In experiments on unstrained Cu2MnSnS4 (I-42m), the ordered moment is 4.28 μB (single crystal, for Mn, 2 K, single-crystal neutron diffraction). When stannite Cu2MnSnS4 [I-42m] (+1.5% uniaxial strain along [100]) is calculated with r²SCAN+rVV10, the electronic DOS in a window of about ±0.2 eV centered on the Fermi energy is 0.034 states/eV per atom, the spin polarisation near the Fermi level is 17.71 % and the max. atomic spin moment ms is 4.298 μ_B.

When Mo2WTaC4 [P-6m2] is calculated with DFT (PBE), the electronic DOS in a window of about ±0.2 eV centered on the Fermi energy is 0.316 states/eV per atom.

When PbAgLa2 [P4/mmm] (at 6 GPa) is calculated with DFT (PBE) (remark: doubtful: the average over energy may be far from the value at the Fermi level itself, and can even change the other way), the electronic DOS in a window of about ±0.2 eV centered on the Fermi energy is 0.848 states/eV per atom.

We ran DFT-LDA on PtIrW2 [Pmm2] ((100) biaxial strain, ε = -2.25%) and found that its electronic DOS in a window of about ±0.2 eV centered on the Fermi energy is 0.522 states/eV per atom and its mean carrier speed at the Fermi energy is 4.946 10⁵ m/s.

We ran LDA (VWN) on Nb2CAs MAX phase [P6_3/mmc] ((0001) biaxial strain, ε = -1.5%) and found that its electronic DOS in a window of about ±0.2 eV centered on the Fermi energy is 0.381 states/eV per atom.

We ran DFT (PBE) on TaPb2FeSe6 [Fm-3m] and found that its electronic DOS in a window of about ±0.2 eV centered on the Fermi energy is 0.718 states/eV per atom, its spin polarisation near the Fermi level is -32.11 % and its max. atomic spin moment ms is 3.129 μ_B.

When Ni3Pd2 [I4/mmm] is calculated with DFT (PBEsol), the electronic DOS in a window of about ±0.2 eV centered on the Fermi energy is 1.630 states/eV per atom, the spin polarisation near the Fermi level is -72.31 % and the max. atomic spin moment ms is 0.794 μ_B.

We ran DFT-LDA on GaCuF2Cl2 [P4mm] (keeping the CuInF2Cl2 lattice) (remark: doubtful: it relaxed to a cell whose proportions differ from the given one's by over 8%) and found that its electronic DOS in a window of about ±0.2 eV centered on the Fermi energy is 0.281 states/eV per atom.

When WSeO6 [Pmm2] is calculated with DFT (PBEsol), the electronic DOS in a window of about ±0.2 eV centered on the Fermi energy is 0.382 states/eV per atom.

We ran DFT (PBEsol) on PtCoFe6 [Amm2] and found that its electronic DOS in a window of about ±0.2 eV centered on the Fermi energy is 0.636 states/eV per atom, its spin polarisation near the Fermi level is -43.53 % and its max. atomic spin moment ms is 2.703 μ_B.

We ran DFT-LDA on Rh3MnB2C2 [P-6m2] and found that its electronic DOS in a window of about ±0.2 eV centered on the Fermi energy is 0.293 states/eV per atom.

We ran rev-vdW-DF2 on TiTaHf2Si4 [Pm] and found that its electronic DOS in a window of about ±0.2 eV centered on the Fermi energy is 0.416 states/eV per atom.